Computed values

| compound | symmetry | case | method | result | observed |
|---|---|---|---|---|---|
| In2YAl2N5 | I-4m2 | - | r2SCAN | harmonic average of the effective mass of holes over crystal directions 0.772 m_e | - |
| CoIn2Ni2 | I4mm | - | HSE06 | density of states within about 0.2 eV of the Fermi energy 0.331 states/eV per atom; spin polarization near the Fermi level -11.22 %; largest local spin magnetic moment μ_spin 1.830 μ_B | - |
| Fe2Pt7 | P-31m | +1.5% uniaxial strain along [0001], other dimensions held | PBEsol+DMFT | maximum long-time d-shell magnetic moment in the paramagnetic phase 2.847 μ_B; instantaneous d-shell moment (maximum over sites) 2.995 μ_B | - |
| EuAg2Si2 | I4/mmm | - | MS-PBEl | magnetic moment per atom 1.36 μB per atom | - |
| BiSnPS6 | R3 | +1.5% biaxial strain in the (0001) plane | rev-vdW-DF2 | V/N 22.1 Å^3/atom | - |
| Fe3Pt4Ga | Pmmm | - | HSE06 | density of states within about 0.2 eV of the Fermi energy 0.231 states/eV per atom; spin polarization near the Fermi level -18.14 %; largest local spin magnetic moment μ_spin 3.546 μ_B | - |
| NaRa2ReO6 | Fm-3m | - | PET-MAD-S 1.6 (machine-learned potential) | wavenumber of the lowest-lying optical phonon at the Brillouin zone centre (negative if imaginary) 78.23 cm^-1 | - |
| ordered CdS0.25Se0.75 | Amm2 | - | PBEsol | harmonic average of the effective mass of holes over crystal directions 0.160 m_e | - |
| C6H16O14 | P-1 | at 4 GPa | LDA | computed minimum direct band gap 5.512 eV | - |
| HfMn3Zn8 | P3m1 | - | r2SCAN | magnetic moment per atom 0.83 μB per atom | - |
| Lu4Sb3Se | Pmm2 | - | PBEsol | V/N 26.5 Å^3/atom | - |
| ordered AlP0.5As0.5 | Pmn2_1 | +2.4% uniaxial strain along [010] | PBEsol | wavenumber of the lowest-lying optical phonon at the Brillouin zone centre (negative if imaginary) 62.62 cm^-1; orientationally averaged electronic relative permittivity εr,∞ 9.050; long-wavelength refractive index n∞ averaged over polarisation directions 3.008 | - |
| Ni3In2Te2 | C2/m | on the lattice of Ni3Bi2Te2 | r2SCAN | mean nearest-neighbour distance 2.579 Å; mean distance between the indium site and the 5 closest atoms 2.747 Å | - |
| Ta4VPd | Amm2 | +3% uniaxial strain along [100] | rSCAN | density of states within about 0.2 eV of the Fermi energy 0.918 states/eV per atom | - |
| Cu7Co | I4/mmm | - | optB88-vdW | density of states within about 0.4 eV of the Fermi energy 0.659 states/eV per atom; largest local spin magnetic moment μ_spin 1.135 μ_B | - |
| rutile SnO2 | P42/mnm | - | PBEsol | Voigt–Reuss–Hill shear modulus 87.77 GPa; Young's modulus (Voigt–Reuss–Hill average) 228.3 GPa; C11 228.7 GPa; C12 161.1 GPa; C13 142.7 GPa | shear modulus = 101.7 GPa, Young's modulus = 263 GPa (298 K), C11 = 261.7 GPa (cassiterite (rutile structure), 298 K), C12 = 177.2 GPa (single crystal), C13 = 155.5 GPa (cassiterite (rutile structure), 298 K) |